First-principles data

Crystal	Space group	Case	experimental value	Theory	Result
tetragonal LiBaBiTe	P4/nmm, no. 129	-	-	r2SCAN+rVV10	mean atomic volume 31.8 Å^3/atom
monoclinic CaCdI4	P2/m, no. 10	-	-	r2SCAN+rVV10	electron DOS mass 1.25 mₑ; electron effective mass in the lightest direction 0.36 mₑ; maximum directional electron effective mass 5.26 mₑ; vertical energy gap from the conduction band edge to the next band up 2.04 eV; hole DOS mass 2.60 mₑ; hole effective mass in the lightest direction 0.61 mₑ
BaRu2Sb2	I4/mmm	-	-	DFT (r2SCAN)	solar absorption efficiency of a flat surface 53 %; −ε1/ε2 at 633 nm 0.00; reflectance R at λ = 633 nm 47 %; luminous transmittance in daylight (10 nm film) 30 %; reflectance difference between polarizations at 633 nm 6 points; imaginary part of the interband dielectric function averaged over 800–2500 nm 17.5
orthorhombic AcPdSn	Pnma, no. 62	-	-	DFT (r2SCAN)	mass per unit volume 9.47 g/cm³; decomposition energy (negative if stable) 20 meV/atom; crystal binding energy relative to isolated atoms 4.53 eV atom⁻¹; DOS at EF 0.85 per eV per atom
Li2NiO2	P-3m1	-	-	a learned potential, quasi-harmonic to first order, on a structure that the potential relaxed and DFT didn't	average linear thermal expansion coefficient at room temperature (machine-learning potential) 14.4 ppm/°C; average Grüneisen parameter at room temperature from a machine-learning potential 1.47; αV KT (300 K, ML potential) 5.29 MPa/K; MLIP-predicted coefficient of thermal expansion αa at room temperature 11.5 ppm/°C; αb (300 K, MLIP) 11.5 ppm/°C; coefficient of linear thermal expansion parallel to c at room temperature (machine learning force field) 20.2 ppm/°C
delafossite CoPdO2	-	-	plasma energy = 0.285 eV (along c, at room temperature, from a fit to reflectance spectra, on a single crystal)	r2SCAN+rVV10, from the optical spectrum	Drude plasma frequency 3.83 eV
cubic Rb3SbO3	P2_13, no. 198	temperature: 300	-	DFT (r2SCAN)	LTC in the direction of easiest heat flow at room temperature from the phonon Boltzmann equation at the r2SCAN level 0.71 W/mK; Tr(κL)/3 of the isotopically pure material at room temperature (BTE, r2SCAN functional) 0.71 W/mK; four-phonon contribution to the total scattering rate of heat-carrying phonons at room temperature (BTE, r2SCAN) 18 %; phonon mean free path at 50% cumulative lattice thermal conductivity at room temperature (BTE, r2SCAN) 19.3 nm
hexagonal TiNbGaC	P6_3mc, no. 186	-	-	DFT (r2SCAN)	computed band gap 0.00 eV
triclinic ScNb3S5	P1, no. 1	-	-	DFT (r2SCAN)	net spin moment 0.00 μB per atom
cubic BaPbAlTaO6	F-43m, no. 216	-	-	hybrid DFT (HSE06)	computed band gap 4.60 eV
monoclinic AlCl3	C2/m, no. 12	-	formation enthalpy = -704.3 kJ/mol (298.15 K, evaluated thermochemical table)	r2SCAN+rVV10	ΔEf -1.86 eV atom⁻¹
hexagonal MgPo	P6_3mc, no. 186	-	-	r2SCAN, harmonic	softest optical mode frequency at the Γ point (r2SCAN, negative for an unstable mode) 29 cm⁻¹; highest zone-centre mode frequency from r²SCAN, neglecting LO–TO splitting 248 cm⁻¹; lowest cell-doubling phonon frequency (r2SCAN, negative if imaginary) 24 cm⁻¹; largest imaginary phonon frequency (r2SCAN, given as negative, 0 if none) 0 cm⁻¹; maximum phonon frequency (r2SCAN) 261 cm⁻¹; ⟨ωph⟩ (r2SCAN) 138 cm⁻¹
monoclinic ZrTe3	P2_1/m, no. 11	-	volume = 28.95 Å³/atom (293 K, diffraction)	DFT (LDA)	mean atomic volume 27.4 Å^3/atom
Ti2NH2	P-3m1	-	-	DFT (r2SCAN)	room-temperature resistivity 13.5 micro-ohm cm
orthorhombic TaI5	Pnma, no. 62	-	-	rev-vdW-DF2	net spin moment 0.00 μB per atom
orthorhombic NbPS	Immm, no. 71	-	-	r2SCAN+rVV10	intraband plasma frequency maximised over crystal directions 3.12 eV; ħω_p,max − ħω_p,min 1.41 eV